## Hg3Se2S (Cc)
r2SCAN+rVV10 results
calculated E_g: 0.00 eV

## La2ZnRhO6 (P21/c)
r2SCAN results
volume: 12.5 Å³ per atom
measured: volume = 12.50 Å³/atom (diffraction)